First-principles data

With HISS+SOC, we obtain for Hf3WSe5Te3 (#156) a computed bandgap energy of 0.00 eV.
With CAM-B3LYP, we obtain for SrBi2O4 (R-3m) a computed bandgap energy of 5.83 eV.
Calculations on Zr6ScGa2O3 (#12) with HISS yield a computed bandgap energy of 0.00 eV.
With HSE06, we obtain for HfTa2WO10 (P4mm) (+5.4% shear strain between [110] and [001]) a computed bandgap energy of 3.24 eV.
Calculations on MgZnSSe (#115) with mTASK yield a computed bandgap energy of 4.18 eV.
Calculations on MgSc3Cu2 (#123) with HISS+SOC yield a computed bandgap energy of 0.00 eV.
With vdW-DF, we obtain for Ca3SnS4 (#123) (at p = 6 GPa) a computed bandgap energy of 0.54 eV.
With HISS, we obtain for Sn3Si2 (#141) (remark: doubtful) a computed bandgap energy of 0.51 eV.
With HSE06, we obtain for AgZn3InS5 (#1) (at p = 4 GPa) a computed bandgap energy of 2.61 eV.
Calculations on Si (#206) (+1.5% [001] uniaxial strain) with r2SCAN yield a computed bandgap energy of 0.00 eV. In experiments on unstrained Si (Ia-3), the band gap is 0.03 eV (far-infrared transmission).
Calculations on HfPtS3Se (#8) with HSE06+D3(BJ) yield a computed bandgap energy of 0.77 eV.
Calculations on Fr2NbSeI5 (I4mm) (on the lattice of Fr2NbSeBr5) with HSE06 yield a computed bandgap energy of 1.24 eV.
Calculations on WO2 (Fm-3m) with mBEEF yield a computed bandgap energy of 0.00 eV.
Calculations on Pt3SSe3Te2 (#156) with rev-vdW-DF2 yield a computed bandgap energy of 0.00 eV.
With HSE06, we obtain for Pt2NiCuAl2 (#160) (shear strain of +4.5% between the [1-100] and [11-20] directions) a computed bandgap energy of 0.00 eV.
With HSE06, we obtain for WTe2 (R3m) a computed bandgap energy of 1.38 eV. As measured, WTe2 (1T' monolayer, Pmn21) has a band gap of 0.06 eV (monolayer, film, doped, ARPES).
Calculations on Cs2MoF5 (#123) ((001)-plane biaxial strain: -1.5%) with r²SCAN+D3(BJ)-ATM (remark: not the ground state) yield a computed bandgap energy of 1.91 eV.
Calculations on Ti4S5Te3 (#156) (-1.2% [11-20] uniaxial strain) with HSE06+D3(BJ) yield a computed bandgap energy of 0.00 eV.
Calculations on RbKAg2Se2 (#99) with DD-r²SCANH yield a computed bandgap energy of 1.96 eV.
Calculations on half-Heusler TiPtGe (F-43m) with HSE12s yield a computed bandgap energy of 1.47 eV.
Calculations on Rb4Br2IClF4 (#38) (fixed Cs4Br2IClF4 cell) with DD-PBE0 yield a computed bandgap energy of 5.71 eV.
With HISS, we obtain for ZrAgIn (#63) a computed bandgap energy of 0.00 eV.
Calculations on stannite-type Cu2CdGeTe4 with r²SCAN0 yield a computed bandgap energy of 1.44 eV.
With HSE06, we obtain for Cd4Pd2GaAl (P-6m2) a computed bandgap energy of 0.00 eV.
Calculations on Ba3Cd2Sb4 (#12) with PBEsol yield a computed bandgap energy of 0.00 eV.
Calculations on Zn7S4Se3 (#160) with AK13 yield a computed bandgap energy of 2.92 eV.
With PBEsol, we obtain for Cd4SSe2Te (#115) (at p = 4 GPa) a computed bandgap energy of 0.58 eV.
With HSE06, we obtain for RuPt2Cd (#123) a computed bandgap energy of 0.00 eV.
Calculations on B2NP (#115) (+2% strain along the [001] axis, no transverse cell relaxation) with r²SCAN+D4 yield a computed bandgap energy of 0.77 eV.
With LMBJ, we obtain for Al3PSb2 (#119) ((110)-plane biaxial strain: -0.5%) a computed bandgap energy of 1.41 eV.
With AM05, we obtain for MgZnRh2N2 (P4/mmm) a computed bandgap energy of 0.00 eV.
With HSE06+D3(BJ), we obtain for HfSn2Te6 (#164) a computed bandgap energy of 0.00 eV.